Benchmark for Rb2MoS4 (Pnma)

### Volume
| source | value | notes |
|---|---|---|
| lab | 30.18 Å³/atom | 293 K, diffraction |
| r²SCAN+rVV10 | 29.52 Å³/atom | calculated |
| r²SCAN | 30.82 Å³/atom | calculated |
| r²SCANh | 30.77 Å³/atom | calculated |